First-principles data

MACE-MPA-0 (machine-learned potential) run on Zr₃Ti₃GaSb₂ [#189] finished: formation enthalpy = -0.61 eV/atom
DFT-r2SCAN run on In₇GaP₇As [#6], neutral indium vacancy (site 6 of 7), 32 atoms/cell finished: average displacement of first-nearest-neighbor atoms away from the defect site = -0.146 Å, maximum host-atom displacement = 0.176 Å
DFT-HSE06 run on Sr₂CeIrO₆ [#14], (0 1 0) surface, 11.7 Å thick layer (remark: doubtful) finished: computed band gap = 1.00 eV [experimental value: bulk Sr2CeIrO6 (P21/c): band gap 0.3 eV (activation fit to high-temperature resistivity)]
DFT-HSE06 run on MgTiZn₂, (110)-cut slab, thickness ≈ 9 Å, Cd substituted for the outermost Mg finished: workfunction = 4.59 eV
PET-MAD-S 1.6 (machine-learned potential) run on Ba₃ZnInGe₂ [#15] finished: Hill shear modulus = 19.72 GPa, aggregate Young's modulus Y (VRH) = 49.70 GPa, maximum zone-centre vibrational frequency of the computational cell = 183.3 cm⁻¹, alloy formation enthalpy from the Immm parent compounds Ba₃Zn₂Ge₂ and Ba₃In₂Ge₂ = -12.49 meV per atom, ν (Hill average) = 0.261, longitudinal sound velocity vl (polycrystalline) = 3.368 km/s
r2SCAN+SOC run on TiAu₄ [#12] finished: electronic density of states near the Fermi level (within about 0.4 eV) = 0.685 states/eV per atom
SOGGA11 run on Sr5BiAs2 [Fmmm], Ge substituting for As, 1 in 8 finished: electronic density of states near the Fermi level (within about 0.4 eV) = 0.304 states/eV per atom
r2SCAN+SOC run on Zr₂TiC₂ [#12], (0 1 0) surface, 9.3 Å thick layer finished: workfunction = 3.61 eV